Simulation summary

Within r²SCAN, monoclinic Ag2Sb8O21 (C2/m) is found to have a calculated band gap of 0.00 eV. Within PBE, orthorhombic BaMgS2O7 (Ama2) is found to have a volume of 13.4 Å³ per atom. Rb4TiPtBr12 (P-3m1) (+1.6% biaxial strain in the (0001) plane, other dimensions held) was studied in PBEsol, where its energy relative to the unstrained cell equals 1.568 meV/atom and its mean in-plane stress, positive in tension equals 0.531 GPa. rhombohedral ordered InP0.125As0.875 (R3) (+1.5% [1-100] uniaxial strain) was studied in PBE, where its mean transverse strain equals -0.411 %. Within GW (G0W0 from PBE), trigonal ScCu2GaO4 (P-3m1) is found to have a calculated smallest direct gap of 3.075 eV. Within PBE, hexagonal ordered Si0.5Ge0.5 (P6_3/mmc) is found to have a transverse speed of sound in a polycrystal of 2.419 km/s and an elastic Debye temperature of 306.4 K. tetragonal TiNiCuCd (P4mm) (using the TiNiCuZn cell parameters) was studied in AM05, where its density of states within about 0.2 eV of the Fermi level equals 0.492 states/eV per atom and its mean Fermi velocity equals 3.771 10⁵ m/s. monoclinic ordered Cd0.25Zn0.75Se (Pm) was studied in rSCAN (remark: doubtful: it includes the strain energy of another functional's geometry), where its formation energy equals -0.81 eV per atom. Within PBE, monoclinic Ga5AlAs6 (Cm) ((001) in-plane biaxial strain of +1.5%) is found to have an energy relative to the unstrained cell of 4.667 meV/atom and a mean in-plane stress, positive in tension of 2.039 GPa. Experimentally, As (Cmce) at ambient pressure has a highest zone-centre phonon of 254.5 cm⁻¹ (295 K, Raman). Within r²SCAN+rVV10, orthorhombic arsenic (As) (Cmce) (under 1 GPa pressure) (remark: doubtful: it relaxed to a cell whose proportions differ from the given one's by over 8%; without LO-TO splitting) is found to have a highest zone-center phonon frequency of 271 cm⁻¹. Within LAK, trigonal Pb3Ge13 (P3m1) (+0.75% [1-100]/[0001] shear strain) (remark: doubtful: it includes the strain energy of another functional's geometry) is found to have an energy relative to the unstrained cell of 0.137 meV/atom. Within PBE, monoclinic ordered Ga0.875Al0.125P0.375As0.625 (Cm) (+3% [001] uniaxial strain) is found to have a lattice constant a of 26.12 Å, a lattice constant b of 3.971 Å, a lattice constant c of 7.128 Å, a density of 4.436 g/cm³, a mean distance to the nearest neighbour of 2.433 Å and a shortest distance from As to its first shell of neighbours of 2.472 Å. Within HSE06, rhombohedral manganese selenide (MnSe) (R-3m) (under 2 GPa pressure) is found to have a largest spin moment on one atom of 4.427 μB. trigonal Ti3Ta2Nb3C4 (P3m1) (+3.6% biaxial strain in (0001), no Poisson relaxation) was studied in PBEsol, where its density of states within about 0.4 eV of the Fermi level equals 0.778 states/eV per atom, its energy relative to the unstrained cell equals 52.71 meV/atom and its mean in-plane stress, positive in tension equals 15.95 GPa. In the lab, CdSe0.8Te0.2 (alloy, P63mc) shows a band gap of 1.56 eV (film, optical absorption). Within HSE06, tetragonal ordered CdSe0.8Te0.2 (I-4m2) is found to have a calculated band gap of 1.31 eV. hexagonal TlGeN2 (P6_3/mmc) was studied in PBEsol, where its lattice constant a equals 3.583 Å, its lattice constant c equals 11.79 Å, its density equals 7.731 g/cm³, its mean distance to the nearest neighbour equals 1.908 Å, its shortest distance from Tl to its first shell of neighbours equals 2.392 Å and its longest distance from Tl to its first shell of neighbours equals 2.392 Å. Within LDA, orthorhombic RuCo3NiSi10 (Imm2) is found to have a density of states within about 0.4 eV of the Fermi level of 0.365 states/eV per atom. monoclinic ordered KSn0.5Ge0.5Cl3 (Pm) ((100) in-plane biaxial strain of -0.75%) was studied in PBEsol, where its volume equals 29.1 Å³ per atom. Within PW91, ScAlN2 (P4/mmm) (at 9 GPa) is found to have a calculated band gap of 0.68 eV. CdZnSi2O6 (R3) (+3% uniaxial strain along [1-100], other dimensions held) was studied in PBEsol, where its mean distance to the nearest neighbour equals 1.849 Å, its shortest distance from Cd to its first shell of neighbours equals 2.164 Å and its longest distance from Cd to its first shell of neighbours equals 2.463 Å. When ZnS (P63mc) is measured, the volume is 19.71 Å³/atom (8-layer polytype, diffraction). 8H-zinc sulfide (P6_3mc) (initialized in form 1 of P63mc) was studied in PBE, where its volume equals 20.2 Å³ per atom. rhombohedral ordered Mg0.5Zn0.5Ge0.5Si0.5O3 (R3) was studied in LDA (remark: doubtful: it includes the strain energy of another functional's geometry), where its formation energy equals -2.49 eV per atom. trigonal Ca2PF (P-3m1) was studied in HSE06@PBE, where its calculated smallest direct gap equals 1.031 eV. cubic Li2MgPb (Fm-3m) (using the Li2CdPb cell parameters) was studied in r²SCAN, where its density of states within about 0.2 eV of the Fermi level equals 0.228 states/eV per atom and its mean Fermi velocity equals 8.737 10⁵ m/s. rhombohedral Mg2AsI (R3m) ((0001) in-plane biaxial strain of -1.5%) was studied in HSE06@PBE, where its calculated band gap equals 1.54 eV. In experiments on TiO2 (P42/mnm), the volume is 10.41 Å³/atom (diffraction). TiO2(B) (C2/m) was studied in LDA, where its volume equals 11.5 Å³ per atom. Li2Ca2PAs (Pmm2) was studied in PET-MAD-S 1.6 (machine-learned potential), where its volume equals 20.6 Å³ per atom. AuBiS2 (P3m1) (on the lattice of AuBiSe2) was studied in SCAN, where its density of states within about 0.2 eV of the Fermi level equals 0.232 states/eV per atom and its mean Fermi velocity equals 3.761 10⁵ m/s. Within PBEsol, Cd5HgSe6 (P-3m1) (at 0.5 GPa) is found to have a lattice constant a of 3.965 Å, a lattice constant c of 19.57 Å, a density of 7.705 g/cm³, a mean distance to the nearest neighbour of 2.807 Å, a shortest distance from Se to its first shell of neighbours of 2.801 Å and a longest distance from Se to its first shell of neighbours of 2.841 Å. In experiments on CuO (C2/c), the Debye temperature is 390 K (calorimetric, low-temperature heat capacity). Within PBE, NaCl-type cupric oxide is found to have an elastic Debye temperature of 357.6 K. Within PBEsol, HfZrO4 (P21/m) (+1% biaxial strain in the (001) plane) is found to have a volume of 11.1 Å³ per atom. trigonal ordered Na0.5Li0.5NbO2 (P-3m1) was studied in GW (G0W0 from PBE), where its calculated smallest direct gap equals 2.388 eV.